First-principles data

| Formula | Space group | Case | Method | Remark | Mean atomic volume [Å³/atom] | experiment |
|---|---|---|---|---|---|---|
| Eu2Pd3P5 | Ibam | - | PBE+U | - | 18 | - |
| BeZnSTe | Cm | (001) biaxial strain, ε = +1.6% | DFT (PBEsol) | - | 21 | - |
| PdPtAl4 | R-3m | pressurized to 7.5 GPa | DFT (PBEsol) | - | 16 | - |
| Li2TaSbO6 | R-3 | - | vdW-DF-C09 | - | 11 | - |
| TiRuIr2Si8 | Cmmm | pressurized to 12 GPa | DFT (PBEsol) | - | 14 | - |
| Zn2NbAsO7 | C2/m | - | DFT (PBEsol) | - | 13 | - |
| Ru3SiGe4 | P3m1 | - | PET-OMat-S (machine-learned potential) | - | 18 | - |
| MnFe6Pt | P4/mmm | uniaxial [110] strain of +1% | PET-OMat-S (machine-learned potential) | - | 12 | - |
| FeI3O9 | P63 | +2.4% uniaxial strain along [0001] | SevenNet-0 (machine-learned potential) | not the ground state | 16 | - |
| LaTaO4 | P2/c | - | DFT (PBEsol) | - | 14 | LaTaO4 (Cmc21): volume = 13.72 Å³/atom (diffraction) |
| Co3PtGeSi3 | R3 | - | SevenNet-l3i5 (machine-learned potential) | - | 12 | - |
| Nb4WCN4 | R3m | - | DFT (PBE) | - | 11 | - |